According to r2SCAN meta-GGA, VAl₂LiN₄ in P2/m, no. 10 has an average volume per atom of 8.3 Å³/atom. According to r2SCAN meta-GGA, Ti3SnC2 MAX phase in P63/mmc has an average volume per atom of 13.3 Å³/atom. At the r2SCAN+rVV10 level, delafossite CuYO₂ in R-3m, no. 166 shows an average volume per atom of 15.2 Å³/atom. According to r2SCAN+rVV10, CuSiPS in R3m, no. 160 has an average volume per atom of 17.5 Å³/atom. At the r2SCAN meta-GGA level, CdMgS₂ in P-4m2, no. 115 shows an average volume per atom of 24.0 Å³/atom. At the DFT (PBEsol) level, Zr₂N in P4₂/mnm, no. 136 shows an average volume per atom of 15.7 Å³/atom. In experiments on Sb2S3 (Pnma), the volume is 24.25 Å³/atom (diffraction). At the rev-vdW-DF2 level, diantimony trisulfide (Sb₂S₃) in R-3m, no. 166 shows an average volume per atom of 24.4 Å³/atom. At the r2SCAN meta-GGA level, BiCa₃SrTe₃ in Pm-3m, no. 221 shows an average volume per atom of 34.4 Å³/atom. At the r2SCAN meta-GGA level, Cu₃NiDy₂Si₄ in P-4m2, no. 115 shows an average volume per atom of 15.3 Å³/atom. According to HSE06 hybrid DFT, In₂BeS₄ in Fd-3m, no. 227 has an average volume per atom of 19.7 Å³/atom. According to r2SCAN meta-GGA, BeNa₄N₂ in R-3m, no. 166 has an average volume per atom of 14.5 Å³/atom. According to r2SCAN meta-GGA, Ca2Fe2N3 in C2/m has an average volume per atom of 13.2 Å³/atom. At the r2SCAN+U level, NiBa₃O₄ in P4₂/mmc, no. 131 shows an average volume per atom of 17.7 Å³/atom. At the r2SCAN meta-GGA level, YCa₂S₃ in P-3m1, no. 164 shows an average volume per atom of 22.2 Å³/atom. Measurements on V2O5 (Pmmn) find a volume of 12.91 Å³/atom (diffraction). At the r2SCAN+rVV10 level, divanadium pentoxide (V₂O₅) in P4, no. 75 shows an average volume per atom of 12.1 Å³/atom. At the r2SCAN meta-GGA level, Sc₂Ge₂SeS₄ in P-3m1, no. 164 shows an average volume per atom of 21.8 Å³/atom. According to r2SCAN meta-GGA, Hf3NbN4 in Pm-3m has an average volume per atom of 11.4 Å³/atom. According to r2SCAN meta-GGA, MoO2Cl2 in C2/m has an average volume per atom of 22.1 Å³/atom. According to r2SCAN+rVV10, Si₂OS₃ in R-3, no. 148 has an average volume per atom of 20.9 Å³/atom. At the r2SCAN meta-GGA level, Cs4SeCl2 in Cmmm shows an average volume per atom of 51.7 Å³/atom. At the r2SCAN+U level, VTaLaNaO₆ in Pc, no. 7 shows an average volume per atom of 12.0 Å³/atom. According to r2SCAN+rVV10, Ba2HgSe3 in Pnma has an average volume per atom of 31.1 Å³/atom. According to r2SCAN meta-GGA, Ga₃GeO₆ in Cm, no. 8 has an average volume per atom of 10.9 Å³/atom. According to r2SCAN+rVV10, AlPTe₄ in P-42c, no. 112 has an average volume per atom of 34.8 Å³/atom. According to r2SCAN meta-GGA, BeMgSe₂ in I-42d, no. 122 has an average volume per atom of 21.3 Å³/atom. At the r2SCAN+rVV10 level, Tl₂SeS in Fmmm, no. 69 shows an average volume per atom of 27.1 Å³/atom. Experimentally, WSb2O6 (P-1) has a volume of 14.04 Å³/atom (295 K, diffraction). According to r2SCAN meta-GGA, WSb₂O₆ in Aea2, no. 41 (no spin) has an average volume per atom of 14.3 Å³/atom. At the r2SCAN+rVV10 level, LiCa2Y2AsS4 in C2/m shows an average volume per atom of 22.4 Å³/atom. According to r2SCAN meta-GGA, B₂P₂O₇F₂ in C2, no. 5 has an average volume per atom of 11.2 Å³/atom. According to r2SCAN meta-GGA, MgTiSb2O8 in Cmm2 has an average volume per atom of 11.1 Å³/atom. Measurements on BiOF (P4/nmm) find a volume of 14.57 Å³/atom (diffraction). At the r2SCAN+rVV10 level, zavaritskite (BiOF) in P4/nmm shows an average volume per atom of 14.3 Å³/atom. Experimentally, MoO3 (Pnma) has a volume of 12.69 Å³/atom (diffraction). At the r2SCAN+U level, molybdic anhydride (MoO₃) in P6₃/mcm, no. 193 shows an average volume per atom of 15.2 Å³/atom.